First-principles data

NiAl intermetallic (C2/m), (010) biaxial strain, ε = -2% | EAM (force field) | atomic volume 12.0 Å³ per atom [measured: unstrained NiAl (Pm-3m): volume 11.96 Å³/atom (diffraction)]
Ge2Si (C2/m), pressure: 2 GPa | PET-OMat-S (machine-learned potential) | atomic volume 21.9 Å³ per atom
LaAg intermetallic (Pm-3m) | DFT-LDA | atomic volume 25.5 Å³ per atom [measured: volume 26.58 Å³/atom (diffraction)]
GeSi2O6 (C222), at 2 GPa | rigid-ion Morse (force field) | atomic volume 14.7 Å³ per atom
InGa6Sb7 (R3m), -2% uniaxial strain along [11-20] | r2SCAN meta-GGA | atomic volume 29.4 Å³ per atom
H4CoO2Cl2 (C2/m) | r2SCAN meta-GGA | atomic volume 12.0 Å³ per atom [measured: volume 12.24 Å³/atom (298 K, diffraction)]
NaCl-type BiSc | revPBE | atomic volume 28.0 Å³ per atom
CrNbO2S2 (Cmmm) | DFT (PBE) | atomic volume 14.5 Å³ per atom
rutile WO2 (P42/mnm), (001) biaxial strain, ε = -1.2% | DFT (PBE) | atomic volume 11.0 Å³ per atom [measured: unstrained WO2 (P21/c): volume 11.09 Å³/atom (diffraction)]
thallium scandium fluoride (TlScF4) (P4/mmm), +3% uniaxial strain parallel to [001] | DFT (PBE) | atomic volume 19.1 Å³ per atom
MoPtS2Te2 (P-6m2) | PBE+D3(BJ) | atomic volume 20.7 Å³ per atom
potassium niobium oxide (K3NbO8) (I-42m), (100) biaxial strain, ε = +3.6% | MACE-MPA-0 (machine-learned potential) | atomic volume 17.1 Å³ per atom
Nd2HgSiO6 (P4/mmm) | MACE-MPA-0 (machine-learned potential) | atomic volume 13.1 Å³ per atom
CuSeO4 (Cmcm) | PBE+U | atomic volume 12.6 Å³ per atom
In3BN4 (P3m1) | DFT (PBE) | atomic volume 13.8 Å³ per atom
NbW3CN3 (Cm) | DFT (PBEsol) | atomic volume 12.2 Å³ per atom
titanium niobium nitride (Ti4NbN5) (C2/m), (010) biaxial strain, ε = -1% | r2SCAN meta-GGA | atomic volume 9.7 Å³ per atom
ordered Na0.5Li0.5Cl0.5I0.5 (R3m), pressure: 0.5 GPa | DFT-LDA | atomic volume 22.3 Å³ per atom
hcp Hf (P63/mmc), +2% uniaxial strain parallel to [11-20] | PET-OMAD-S (machine-learned potential) | atomic volume 21.9 Å³ per atom [measured: unstrained Hf (P63/mmc): volume 22.35 Å³/atom (diffraction)]
tungsten titanium vanadium selenide (WTi2VSe8) (Cmm2) | DFT (PBEsol) | atomic volume 21.1 Å³ per atom
ordered Mg0.4Zn0.6O (Imm2), (010) biaxial strain, ε = +0.5% | DFT (PBEsol) | atomic volume 11.9 Å³ per atom
rutile MoO2 (P42/mnm), pressure: 5 GPa | PET-OMat-S (machine-learned potential) | atomic volume 11.7 Å³ per atom [measured: MoO2 (P42/mnm) at ambient pressure: volume 11.02 Å³/atom (diffraction)]
hafnium niobium carbide (HfNb4C5) (R-3m) | DFT (PBEsol) | atomic volume 11.2 Å³ per atom
ordered PbS0.5Se0.5 (R-3m) | DFT (PBEsol) | atomic volume 27.0 Å³ per atom